Computed values

Formula  Space group  Case  Functional  Remark  Result  experiment
monoclinic W3ReS4Te4  No. 6  -  r2SCAN+D3(BJ)  -  mass per unit volume 8.573 g/cc; nearest-neighbor distance averaged over all atoms 2.535 Å; length of lattice vector a 5.885 Å; length of lattice vector b 3.341 Å; c lattice constant 13.56 Å; conventional unit-cell parameter β 90.73 degrees  -
hexagonal ZrWN2  No. 187  -  PET-OMAD-S (machine-learned potential)  -  atomic volume 11 Å^3/atom  -
trigonal WMoAl10  No. 149  -  PBEsol  -  atomic volume 15 Å^3/atom  -
trigonal Mg3Zn3STe5  No. 156  -  PBEsol+D3(BJ)  -  direction-averaged hole mass m_h (harmonic mean) 0.366 m_0  -
hexagonal Mo3SnTe8  No. 187  -  LDA  doubtful: it includes the strain energy of another functional's geometry  E_form -0.2 eV/atom  -
tetragonal CoNiSi4  No. 123  -  optB88-vdW  -  atomic volume 13 Å^3/atom  -
NbWMo2S8  Cm  +1.2% uniaxial strain along [010]  PBE+D3(BJ)  doubtful: the average over energy may be far from the value at the Fermi level itself, and can even change the other way  electronic DOS in a window of about ±0.4 eV centered on the Fermi energy 0.236 states/eV per atom  -
triclinic Zn4S2SeTe  No. 1  P1 configuration, 58% heteroatomic pairs  PBE  -  E_form -0.7 eV/atom  -
tetragonal BiGaAl2Sb4  No. 115  -  PET-OMat-S (machine-learned potential)  without LO-TO splitting  top zone-centre optical mode 300 cm^-1  -
trigonal As2ScB3N6  No. 156  at the lattice parameters of As2AlB3N6  LDA  -  electronic DOS in a window of about ±0.4 eV centered on the Fermi energy 0.244 states/eV per atom  -
MgGeAs2  Pna21  -  MS2  doubtful: it includes the strain energy of another functional's geometry  E_form -0.3 eV/atom  -
monoclinic Pt2SSe3  No. 12  -  GFN1-xTB (tight binding)  -  atomic volume 19 Å^3/atom  -
hexagonal Rh6PbGe  No. 187  +1.2% (0001) biaxial strain  PBE  -  length of lattice vector a 5.696 Å; c lattice constant 4.411 Å; mass per unit volume 12.02 g/cc; nearest-neighbor distance averaged over all atoms 2.733 Å; smallest first-neighbour distance of rhodium 2.709 Å; d_max from Rh to its first coordination shell 2.987 Å  -
trigonal AuInTe2  No. 156  -  AM05  -  E_form -0.2 eV/atom  -
L10 FeNi  -  -  PBEsol  -  electronic DOS in a window of about ±0.2 eV centered on the Fermi energy 0.627 states/eV per atom; average band velocity magnitude at E_F 4.597 10⁵ m/s; spin polarization around the Fermi energy -33.65 %; maximum atom-resolved spin moment 2.561 μB  Fe0.5Ni0.5 (alloy, Fm-3m): ordered moment 2.6 μB (for Fe, neutron diffraction and magnetometry)
MoTe2  -  sheet, -1.5% biaxial strain in its plane  PBEsol  -  electronic DOS in a window of about ±0.2 eV centered on the Fermi energy 0.270 states/eV per atom; strain-induced change in total energy 7.149 meV per atom; avg. in-plane σ_2D (tension > 0) -2.078 N/m  -
monoclinic InGaSTe  No. 6  -  r²SCAN  -  direction-averaged hole mass m_h (harmonic mean) 1.426 m_0  -
monoclinic InScAl2O6  No. 8  -  MACE-MPA-0+D3(BJ) (machine-learned potential)  -  frequency of the lowest Γ-point optical mode (negative values denote imaginary frequencies) 90.85 cm^-1  -
ZrSiC2  P63mc  -  PBE  doubtful  one-third of the trace of the high-frequency dielectric tensor 15.43; long-wavelength refractive index n_∞ averaged over polarisation directions 3.928  -
trigonal TiO2  No. 152  -1% (0001) biaxial strain  PBEsol  -  length of lattice vector a 5.655 Å; c lattice constant 6.356 Å; mass per unit volume 2.260 g/cc; nearest-neighbor distance averaged over all atoms 1.806 Å; smallest first-neighbour distance of oxygen 1.806 Å; d_max from O to its first coordination shell 1.806 Å  unstrained TiO2 (phase not stated): density 4.24 g/cm³ (ceramic, true density)
monoclinic HfPtS4  No. 10  (100) plane strained biaxially by -3.6%, remaining dimensions unchanged  LDA (VWN)  -  calculated smallest direct gap 0.601 eV  -
trigonal WReSe3Te  No. 156  -  r2SCAN+rVV10  -  atomic volume 22 Å^3/atom  -
rhombohedral GaAs  No. 166  -  PBEsol  -  atomic volume 23 Å^3/atom  GaAs (F-43m): volume 22.59 Å³/atom (diffraction)
orthorhombic Pt3ZnO6  No. 65  -  PBEsol  doubtful  CBM effective mass 1.40 m_0  -